Simulation summary

| crystal | space group | system | functional | remark | volume [Å³/atom] | experimental value |
|---|---|---|---|---|---|---|
| Bi2Sb2SeSTe4 | P2/m | - | rVV10 | - | 33 | - |
| indium oxide | P6_3/mmc | pressurized to 6 GPa | TPSS | - | 13 | In2O3 (R-3c) at ambient pressure: volume 12.61 Å³/atom (diffraction) |
| Fe7Al2 | P-3m1 | at 6 GPa | HSE06 hybrid DFT | doubtful: the cell isn't fully relaxed | 12 | - |
| Cd2Cs2SPo2 | C2/m | uniaxial [001] strain of +1% | r2SCAN meta-GGA | - | 40 | - |
| α-HfBaP2O8 | - | uniaxial [001] strain of +1.5% | PET-OMat-S (machine-learned potential) | - | 16 | - |
| Ta2Ba2Se2OF2 | I4/mmm | - | GGA-PBEsol | - | 19 | - |
| LiRbS | P-6m2 | - | r2SCAN meta-GGA | - | 25 | LiRbS (P4/nmm): volume 23.67 Å³/atom (diffraction) |
| Bi3SbIn4O12 | Pm | - | GGA-PBEsol | - | 14 | - |
| Al3Ca4LiN6 | Im-3m | - | r2SCAN meta-GGA | - | 16 | - |
| L12 TaRh3 | Pm-3m | -1.2% uniaxial strain along [001] | HISS+SOC | - | 14 | unstrained TaRh3 (Pm-3m): volume 14.38 Å³/atom (diffraction) |
| Ag4ScMg | F-43m | - | r²SCAN-L | - | 20 | - |
| RuAl | P4/mmm | - | HSE06 hybrid DFT | - | 13 | RuAl (Pm-3m): volume 13.39 Å³/atom (diffraction) |
| BeHg4S4Se | R3m | - | r2SCAN meta-GGA | - | 24 | - |
| CaNaP | F-43m | - | PET-OMat-S (machine-learned potential) | - | 26 | - |
| Mg5S3Te2 | I-4m2 | - | rVV10 | - | 27 | - |
| RuNb3 | Pm-3n | - | GGA-PBEsol | - | 17 | - |
| CaLaGa4 | Imm2 | - | GGA-PBEsol | - | 21 | - |
| RhRbSe2 | R3m | - | PET-OMAD-S (machine-learned potential) | - | 23 | - |
| TiAuZnSn | Pmmm | - | PET-OMAD-S (machine-learned potential) | - | 17 | - |
| ZnAgCaSi2 | I-4m2 | (001)-plane biaxial strain: +1.5% | HSE06 hybrid DFT | - | 19 | - |
| SiN | Pnnm | - | GGA-PBEsol | - | 13 | - |
| Cd5Se3Te2 | Imm2 | - | PET-OMAD-S+D3(BJ) (machine-learned potential) | - | 29 | - |
| Cs2KRbPt2C4 | Cm | - | PET-OMat-S (machine-learned potential) | - | 28 | - |
| ZnCdMg2O4 | Cm | (001)-plane biaxial strain: +1% | GGA-PBEsol | - | 13 | - |